* TeBr₃ in Cm, external pressure of 2 GPa: HSE06+D3 computed min. direct gap 2.948 eV
* RuO2 in P42/mnm, +1.5% uniaxial strain along [100], other dimensions held: PBEsol density of electronic states g(E) within roughly 0.2 eV on either side of the Fermi level 0.606 states/eV per atom, free-carrier plasma energy averaged over all directions 3.605 eV, ρ0λ averaged over transport directions 11.66 10⁻¹⁶ Ω m², strain energy 2.302 meV/atom, uniaxial stress (tension positive) 4.697 GPa [measured: unstrained RuO2 (P42/mnm): plasma energy 5.22 eV (Drude term of Drude-Lorentz fit, bulk)]
* Nb₄B₂SnAs in P6̄m2: PBEsol C33 302.6 GPa, C44 154.0 GPa, ν (Hill average) 0.252, isotropic aggregate VP 6.408 km/s, polycrystalline shear wave velocity 3.692 km/s, θD^el 491.4 K
* RhCo₂Sn in P4/mmm: PBEsol+SOC density of electronic states g(E) within roughly 0.2 eV on either side of the Fermi level 1.677 states/eV per atom, maximum site-projected spin moment 1.438 μB, largest orbital moment magnitude on any atom 0.101 μB
* Al₂Y in I4/mmm: r²SCAN (remark: doubtful) mean carrier speed at the Fermi energy 5.412 10⁵ m/s
* BeCdSi2As4 in I-4: mBJ computed min. direct gap 1.794 eV
* MnP-type tungsten phosphide, +2% [100] uniaxial strain: r²SCAN+SOC V/N 14.7 Å3/atom [measured: unstrained WP (Pnma): volume 14.39 Å³/atom (diffraction)]
* Z-phase TaCrN in P4/nmm: r²SCAN density ρ 12.40 g/cm3, mean NN distance 2.102 Å, cell length a 2.995 Å, c-axis lattice parameter 7.376 Å, mean first-shell distance at the Cr site 2.079 Å